Computed values

Q: What does r²SCAN give for AcRuPN (P4/nmm)?
A: The 450 nm reflectance is 32 %, the 550 nm reflectance is 28 %, the 633 nm reflectance is 30 % and the 650 nm reflectance is 29 %.

Task: estimate the HSE result for SrS2 (No. 140).
Answer: calculated smallest direct gap 3.04 eV and bandgap calculated with spin–orbit coupling (SOC) 2.35 eV
In experiments on SrS2 (C2/c), the band gap is 2.47 eV (nanostructure, diffuse reflectance).

Q: What does HSE give for RbSnVBr6 (No. 149)?
A: The calculated smallest direct gap is 1.07 eV and the bandgap calculated with spin–orbit coupling (SOC) is 1.01 eV.

Task: estimate the r2SCAN+rVV10 result for Au4Sn2Bi3 (No. 12).
Answer: atomic volume 25 Å³/atom